{"compound": "NiCoIr2O6 (nickel cobalt iridium oxide)", "space_group": "No. 1", "method": "r2SCAN+U", "computed least direct gap [eV]": 0.43}
{"compound": "Sr2Hf2S7", "space_group": "C2/m", "method": "DFT-HSE06", "computed least direct gap [eV]": 0.88}
{"compound": "Al5Sb4P", "space_group": "Cmc21", "method": "r2SCAN+rVV10", "computed least direct gap [eV]": 1.57}
{"compound": "RbAgFeF6 (rubidium silver iron fluoride)", "space_group": "No. 119", "method": "DFT-HSE06", "computed least direct gap [eV]": 2.65, "density [g/cm³]": 4.05, "energy above competing phases [meV/atom]": 23}
{"compound": "BaCaGe (barium calcium germanide)", "space_group": "No. 62", "method": "DFT-HSE06", "computed least direct gap [eV]": 0.66, "computed band gap with spin-orbit coupling [eV]": 0.66}
{"compound": "MgSc2Se4 spinel", "method": "DFT-r2SCAN", "computed least direct gap [eV]": 1.52, "measured": "band gap = 2.3 eV (powder, optical absorption)"}
{"compound": "PdF4 (palladium fluoride)", "space_group": "No. 43", "method": "DFT-HSE06", "computed least direct gap [eV]": 2.98}
{"compound": "BN", "space_group": "No. 26", "method": "DFT-HSE06", "computed least direct gap [eV]": 3.82, "measured": "BN (hexagonal (layered), P63/mmc): smallest direct gap = 6.42 eV (film, 300 K, photocurrent excitation spectroscopy)"}
{"compound": "NaMg2AlS4 (sodium magnesium aluminum sulfide)", "space_group": "No. 82", "method": "DFT-HSE06", "computed least direct gap [eV]": 4.30}
{"compound": "Y2MnFeO6 (yttrium manganese iron oxide)", "space_group": "No. 14", "method": "DFT-HSE06", "computed least direct gap [eV]": 2.23, "computed band gap with spin-orbit coupling [eV]": 2.21}
{"compound": "Ba3As2 (barium arsenide)", "space_group": "No. 164", "system": "nonmagnetic calculation", "method": "DFT-r2SCAN", "computed least direct gap [eV]": 0.77}
{"compound": "Y2Mg3As2P2", "space_group": "Pm", "method": "DFT-HSE06", "computed least direct gap [eV]": 1.46, "computed band gap with spin-orbit coupling [eV]": 1.29}
{"compound": "Be2ZrTiO6 (beryllium zirconium titanium oxide)", "space_group": "No. 148", "method": "DFT-HSE06", "computed least direct gap [eV]": 4.76, "computed band gap with spin-orbit coupling [eV]": 4.54}
{"compound": "BeSiO3", "space_group": "No. 12", "method": "DFT-HSE06", "computed least direct gap [eV]": 7.77}
{"compound": "ZnGa2S4 (zinc gallium sulfide)", "space_group": "No. 111", "method": "DFT-HSE06", "computed least direct gap [eV]": 3.18}
{"compound": "Y2ZrGeTe6", "space_group": "C2/m", "method": "r2SCAN+rVV10", "computed least direct gap [eV]": 1.33}
{"compound": "FeS (iron sulfide)", "space_group": "No. 150", "method": "DFT-r2SCAN", "computed least direct gap [eV]": 0.93, "measured": "FeS (P-62c): band gap = 0.1 eV (p-type)"}
{"compound": "AuGa3O6 (gold gallium oxide)", "space_group": "No. 10", "method": "r2SCAN+rVV10", "computed least direct gap [eV]": 1.97}
{"compound": "RbAgMoS4", "space_group": "I-4", "method": "DFT-HSE06", "computed least direct gap [eV]": 2.38}
{"compound": "Ag2CdO4 (silver cadmium oxide)", "space_group": "No. 88", "method": "DFT-HSE06", "computed least direct gap [eV]": 2.16, "computed band gap with spin-orbit coupling [eV]": 2.15}
{"compound": "ZnTe (zinc telluride)", "space_group": "No. 181", "method": "HSE06+D3", "computed least direct gap [eV]": 1.60, "density [g/cm³]": 6.48, "energy above competing phases [meV/atom]": 115, "measured": "ZnTe (cubic, F-43m): band gap = 2.28 eV (300 K, direct); ZnTe (zincblende, F-43m): density = 5.72 g/cm³ (300 K)"}
{"compound": "Y2NiSiO6", "space_group": "No. 14", "method": "r2SCAN+U", "computed least direct gap [eV]": 3.99}
{"compound": "Nb2O2BrF5", "space_group": "No. 2", "method": "DFT-HSE06", "computed least direct gap [eV]": 2.25}
{"compound": "Mg2RuO4 (magnesium ruthenium oxide)", "space_group": "No. 91", "method": "DFT-HSE06", "computed least direct gap [eV]": 1.14}